DFT results

In the lab, unstrained NiTi (P-3) shows a volume of 13.66 Å³/atom (diffraction). DFT (r2SCAN) gives NiTi (P-3) (+2% biaxial strain in the (0001) plane) an atomic volume of 14 Å^3/atom.
MACE-MPA-0 (machine-learned potential) gives FePtRhV (Pmmm, no. 47) (under 12 GPa pressure) an atomic volume of 13 Å^3/atom.
DFT (PBEsol) gives AsBaSr (I4/mmm, no. 139) an atomic volume of 33 Å^3/atom.
DFT (PBEsol) predicts that Cr2Ir (Fd-3m, no. 227) (-0.5% (001) biaxial strain) has an atomic volume of 12 Å^3/atom.